DFT results

formula, space group, case, method, remark, highest phonon wavenumber at q = 0 (without LO–TO splitting) [cm⁻¹], expt.
HfMgN2, No. 166, -, HSE06, without LO-TO splitting, 666, -
BaLaTe2, No. 166, (0001) in-plane biaxial strain of +1%, PBEsol, without LO-TO splitting, 137, -
Ag2GeTe4Zn, No. 82, -, r2SCAN, without LO-TO splitting, 214, -
YZn2Zr, No. 123, -, PBEsol, without LO-TO splitting, 175, -
Cs2PbF6, P-3m1, -, vdW-DF3-opt2, without LO-TO splitting, 475, -
wolframite indium orthotantalate, No. 13, -, PET-OMat-S (machine-learned potential), without LO-TO splitting, 781, "highest zone-centre phonon = 829 cm⁻¹ (powder, Raman scattering)"
Ir3Sc, No. 221, constrained to the TiIr3 lattice, LDA, without LO-TO splitting, 297, -
MnNiCu2, I4/mmm, on the lattice of MnPtCu2, r2SCAN, without LO-TO splitting, 217, -
Br4CdI2InTl, No. 5, -, PBEsol, without LO-TO splitting, 170, -
CdPb2S5Sn2, No. 166, -, LDA, without LO-TO splitting, 240, -
Hg4STe3, P3m1, -, MACE-MPA-0 (machine-learned potential), without LO-TO splitting, 224, -
AlBCu2S4, No. 82, (001) in-plane biaxial strain of +1.6%, r2SCAN, without LO-TO splitting, 595, -